compound; space group; system; method; remark; result; measured
Li2GeO3 (lithium metagermanate); Cmc2_1, no. 36; (100) face, 14.5 Å film; PBE+D3(BJ); doubtful: it includes the strain energy of another functional's geometry; surface energy per unit area 0.95 J m⁻²; -
ordered Ta0.5Nb0.5SeTe; P-6m2, no. 187; neutral tellurium vacancy (VTe), 24-atom cell; r2SCAN meta-GGA; doubtful; DOS near EF (about ±0.4 eV) 0.654 states/eV per atom; -
TaNb5CN2; Cm, no. 8; -; r2SCAN meta-GGA; -; "Ta–neighbour distance averaged over the 3 closest atoms 2.159 Å; Nb–neighbour distance averaged over the 3 closest atoms 2.173 Å"; -
Ti2PbC; P63/mmc; Mg substituting for Ti, 1 in 16; GGA-PBEsol; -; substitution energy 1.75 eV; -
(010)-oriented Cd2ZnSeTe2 surface; Imm2, no. 44; 6.6 Å film; r2SCAN meta-GGA; -; E_vac − E_CBM 3.88 eV; -
ordered Sn0.5Ge0.125Si0.375; Pm, no. 6; -; SevenNet-l3i5 (machine-learned potential); -; formation energy per atom 0.12 eV per atom; -
TaWSe4; P-6m2, no. 187; indium dopant on a tungsten site (InW), 1 in 4; PBE+D3(BJ); -; DOS near EF (about ±0.4 eV) 0.622 states/eV per atom; -
CdZn2O3; Imm2, no. 44; -; SevenNet-l3i5+D3(BJ) (machine-learned potential); -; average volume per atom 13.5 Å^3/atom; -
Hf2ZrSe3Te3; Cm; sheet, 2 layers; PBE+D3(BJ); -; energy of cleavage 0.47 J m⁻²; -
ordered Hf0.5Zr0.5O2; I4_1/a, no. 88; -; r2SCAN meta-GGA; doubtful: it includes the strain energy of another functional's geometry; formation energy per atom -3.82 eV per atom; -
(110)-oriented B2 cobalt monosilicide surface; -; 11.7 Å film; GGA-PBE; -; electron work function 4.84 eV; CoSi (P213): work function 4.87 eV (polycrystal)
SnS2 (tin(IV) sulfide); Fd-3m, no. 227; (001) face, 7.9 Å film; DFT-LDA; -; ionization potential (IP) 6.13 eV; SnS2 (2H polytype, hexagonal layered, P-3m1): ionisation energy 6.44 eV (single crystal, (001) face, 300 K, XPS valence band and secondary electron cut-off)
(010)-oriented TiPtSiGe surface; Pmc2_1, no. 26; 6.5 Å film; r2SCAN meta-GGA; -; DOS near EF (about ±0.2 eV) 0.518 states/eV per atom; -
W2Mo; Fmmm; (010) surface, 11.3 Å film; GGA-PBE; -; DOS near EF (about ±0.2 eV) 0.729 states/eV per atom; -
ordered Sn0.25Si1.25Ge0.5C; P3m1, no. 156; neutral carbon vacancy (VC) (site 3 of 4), 36-atom cell; GGA-PBE; -; DOS near EF (about ±0.4 eV) 0.189 states/eV per atom; -
Zr2GaBi; Amm2; (010) surface, 3.9 Å film; GGA-PBEsol; -; DOS near EF (about ±0.2 eV) 1.310 states/eV per atom; -